Calculations on cubic Ag2LiP [Fm-3m] with PBEsol yield a volume of 15 Å³/atom.

With optB88-vdW, we obtain for rhombohedral GaInAsCl [R3m] a volume of 30 Å³/atom.

Calculations on trigonal AlBP2 [P3m1] with PET-OMAD-S (machine-learned potential) yield a volume of 16 Å³/atom.

With LDA, we obtain for trigonal Ge3Si5 [P3m1] ((0001) in-plane biaxial strain of -2%) a volume of 20 Å³/atom.

With PBEsol, we obtain for trigonal AuCu2Cl3 [P-3m1] a volume of 17 Å³/atom.

Calculations on hcp Ru with PET-OMat-S (machine-learned potential) yield a volume of 14 Å³/atom. In experiments on it, the volume is 13.55 Å³/atom (diffraction).

With PBE+D3(BJ), we obtain for trigonal Ca2PF [P-3m1] a volume of 22 Å³/atom.

Calculations on orthorhombic WTiO5 [Pmn21] with PBE yield a volume of 14 Å³/atom.

With PBEsol+D3(BJ)-ATM, we obtain for Mg2TlGa [F-43m] a volume of 21 Å³/atom.

Calculations on hexagonal SnS [P-6m2] with PBE yield a volume of 25 Å³/atom. In experiments on SnS (Pnma), the volume is 24.54 Å³/atom (diffraction).

Calculations on ZrSi2O6 [C222] (+1.2% biaxial strain in the (001) plane) with LDA yield a volume of 17 Å³/atom.

With PBEsol, we obtain for chalcopyrite InLiSe2 a volume of 26 Å³/atom.